Simulation summary

SCAN run on zinc-blende CdS [F-43m] finished: formation energy from the elements = -0.78 eV/atom [lab value: formation enthalpy = -148 kJ/mol (give or take 0.022, at 298 K, by oxide melt solution calorimetry)]
revPBE run on orthorhombic ruthenium sesquisilicide finished: formation energy from the elements = -0.60 eV/atom
HSE06+D3 run on spinel sodium tungstate finished: formation energy from the elements = -2.18 eV/atom [lab value: formation enthalpy = -369 kcal/mol (298 K)]
SCAN run on CsO6ScSe2 [Pnma] finished: formation energy from the elements = -1.94 eV/atom
DFT-PBE run on Ba2GdInTe5 [Cmc21] finished: formation energy from the elements = -1.33 eV/atom
OFR2 run on L21-AlNi2Ti finished: formation energy from the elements = -0.63 eV/atom
r2SCAN+rVV10 run on Ag2O2Pd [Immm] finished: formation energy from the elements = -0.34 eV/atom
r2SCAN+rVV10 run on cubic Laves phase Ir2La finished: formation energy from the elements = -0.77 eV/atom
r2SCAN+D4 run on scheelite-type barium tungstate [I4_1/a] finished: formation energy from the elements = -2.90 eV/atom [lab value: formation enthalpy = -402 kcal/mol (298 K)]
LAK run on c-zirconium(IV) nitride finished: formation energy from the elements = -1.63 eV/atom
vdW-DF3-opt2 run on L10 HgPt finished: formation energy from the elements = 0.02 eV/atom
HSE06, corrected for spin-orbit coupling run on NaCl-type ytterbium arsenide finished: formation energy from the elements = -1.13 eV/atom [lab value: formation enthalpy = -61.8 kcal/mol, or -1.34 eV/atom (NaCl structure)]
MS2 run on uranium diarsenide [P4/nmm] finished: formation energy from the elements = -0.61 eV/atom [lab value: formation enthalpy = -251 kJ/mol (298 K)]
r2SCANh run on A15 trichromium silicide finished: formation energy from the elements = -0.04 eV/atom [lab value: formation enthalpy = -30 kcal/mol (298 K)]
optB88-vdW run on Ba3Bi2TeO9 [P-3c1] finished: formation energy from the elements = -2.15 eV/atom
DFT (r2SCAN) run on CuMnO2 [C2/m] finished: formation energy from the elements = -1.52 eV/atom
HSE06+D3 run on ClInS4Sb2 [C2/m] finished: formation energy from the elements = -0.57 eV/atom
r2SCAN+D4 run on chalcopyrite copper gallium telluride finished: formation energy from the elements = -0.33 eV/atom [lab value: formation enthalpy = -168.2 kJ/mol]
r2SCAN+rVV10 run on tellurium tetrachloride [C2/c] finished: formation energy from the elements = -0.80 eV/atom [lab value: formation enthalpy = -326.4 kJ/mol (298 K)]
RPBE run on C15 Rh2Y finished: formation energy from the elements = -0.73 eV/atom [lab value: formation enthalpy = -196 kJ/mol (by direct-synthesis calorimetry)]
DFT-PBE run on BaI4O12Pd [P1] finished: formation energy from the elements = -0.67 eV/atom
DFT-PBE run on vaesite (nickel disulfide) finished: formation energy from the elements = -0.25 eV/atom [lab value: formation enthalpy = -34 kcal/mol (298 K)]
MS2 run on YNiAl [P-62m] finished: formation energy from the elements = -0.55 eV/atom
r2SCAN0 run on rock-salt europium sulfide [Fm-3m] finished: formation energy from the elements = -2.51 eV/atom [lab value: formation enthalpy = -451.9 kJ/mol (cubic, 298 K)]